KLaZr₂O₆ [Amm2]
functional: GGA-PBE
hole eff. mass (directional harmonic avg.): 1.473 m_e

V₃Fe [Fm3̄m]
functional: GGA-PBEsol
volumetric mass density: 7.273 g/cc
⟨dNN⟩: 2.492 Å
lattice parameter along the a axis: 5.755 Å
average of the 8 shortest interatomic distances from the Fe site: 2.492 Å

ZrCr2N3 [P-3m1], on the lattice of ZrTi2N3
functional: GGA-PBEsol
remark: doubtful
DOS within ~0.2 eV of EF: 0.264 states/eV per atom
degree of spin polarisation around EF: 0.93 %

BiGaO₃ [Imma]
functional: GGA-PBE
remark: doubtful: it includes the strain energy of another functional's geometry
formation energy per atom: -1.38 eV/atom

GaY₄N₅ [R3m]
functional: PET-OMat-S (machine-learned potential)
bulk modulus B: 111 GPa

Ca₃LaTa₃O₁₂ [R3m]
functional: AM05
cell volume per atom: 12.6 Å³/atom

Hf₂ZrS₂Se₄, sheet, uniaxial strain εyy = +2.25%, y in-plane and ⊥ shortest lattice vector
functional: DFT-LDA
remark: doubtful
EA: 5.19 eV

NbWCo6 [P-6m2], -1.2% biaxial strain in the (0001) plane
functional: GGA-PBEsol
(0001) out-of-plane strain: 0.771 %

CaAl2Si2-type BaCd₂As₂
functional: GGA-PBEsol
computed E_gap: 0.29 eV
expt.: band gap = 0.73 eV (powder, photoluminescence)

In₃Al₄P₃As₄ [R3m], at 1.5 GPa
functional: PBE+D3(BJ)
electron effective mass: 0.37 m_e

WMoRu₅Ir [Amm2]
functional: r²SCAN
cell volume per atom: 14.1 Å³/atom

ZrCl₄ [P2/c], +1.5% equibiaxial strain in (010)
functional: PBE+D3(BJ)
static dielectric constant ε0: 6.0

Fe₂Ru₃Ni₃ [Pmmm], +1.2% [010] uniaxial strain
functional: GGA-PBEsol
first-shell Ni bond distance (max.): 2.596 Å
average Poisson strain: -0.428 %

BaSrZr2O6 [Amm2]
functional: DFT-LDA
electron effective mass: 0.52 m_e

MgZnCl₄, sheet
functional: HSE
EA: 2.33 eV

MnPdCo₂ [P4mm], +0.75% [001] uniaxial strain
functional: GGA-PBE
DOS within ~0.2 eV of EF: 1.212 states/eV per atom
degree of spin polarisation around EF: -26.97 %
maximum local spin moment: 3.412 μ_B
ΔE vs. the undeformed cell: 0.161 meV atom⁻¹
stress along the uniaxial loading direction (positive for tension): 0.463 GPa

InAlO₃ [R3̄c]
functional: GGA-PBEsol
computed direct band gap: 1.913 eV

Sn₃Ge₃Si₄ [Imm2], +1.5% equibiaxial strain in (001)
functional: SCAN
DOS within ~0.2 eV of EF: 0.059 states/eV per atom

SnSiO₄ [Cc], +2.4% strain along the [010] axis, no transverse cell relaxation
functional: GGA-PBEsol
ΔE vs. the undeformed cell: 1.008 meV atom⁻¹
stress along the uniaxial loading direction (positive for tension): 1.152 GPa

InGaAl₂P₄ [P3m1], +3% (0001) biaxial strain, out-of-plane dimension fixed
functional: GGA-PBEsol
frequency of the lowest Γ-point optical mode (negative values denote imaginary frequencies): 53.77 cm^-1

SnSi₃ [P3m1]
functional: GFN1-xTB (tight binding)
bulk modulus B: 74 GPa

CdHgZnSe₃ [Cm]
functional: Stillinger-Weber (force field)
remark: without LO-TO splitting
ω_max(Γ): 309 cm^-1

AgInS₂ [Ama2]
functional: GGA-PBEsol
cell volume per atom: 24.0 Å³/atom
expt.: AgInS2 (R-3m): volume = 19.76 Å³/atom (diffraction)

InGaS₂ [P6̄m2], +2% equibiaxial strain in (0001)
functional: PET-OMAD-S+D3(BJ) (machine-learned potential)
ΔE vs. the undeformed cell: 5.910 meV atom⁻¹
mean in-plane stress σ∥ (positive = tensile): 2.083 GPa